Simulation summary

Na₃Sn₂ClF₆ (space group R3̄c) was studied in rev-vdW-DF2, where its calculated band gap equals 3.22 eV. Experiment gives it an optical gap of 3.88 eV (UV-vis-NIR diffuse reflectance edge).
zinc-blende ZnS was studied in RPBE, where its calculated band gap equals 2.03 eV. As measured, ZnS (F-43m) has a band gap of 3.54 eV (sphalerite, 298 K).
Within vdW-DF3-opt2, CaAlSiN3 (space group Cc) is found to have an atomic volume of 11.8 Å³/atom.
ordered scheelite-type bismuth iron molybdate was studied in RPBE, where its ε_inf equals 5.67.
Within r²SCAN, beryllium aluminium silicate (Be₃Al₂Si₆O₁₈) (space group P6/mcc) is found to have a calculated band gap of 6.14 eV. When it is measured, the band gap is 8.9 eV (single crystal, 300 K, estimate from VUV reflection and luminescence excitation spectra).
Within AM05, niobium tin carbide MAX phase (space group P6₃/mmc) is found to have a second-order elastic constant C33 of 278 GPa, a second-order elastic constant C44 of 110 GPa and a second-order elastic constant C66 of 88.0 GPa.
CrB-type yttrium monosilicide was studied in LDA, where its atomic volume equals 20.6 Å³/atom.
Within HSE06, chalcopyrite ZGP is found to have a static dielectric constant ε0 of 11.4. In experiments on ZnGeP2 (I-42d), the static permittivity is 11.48 (chalcopyrite).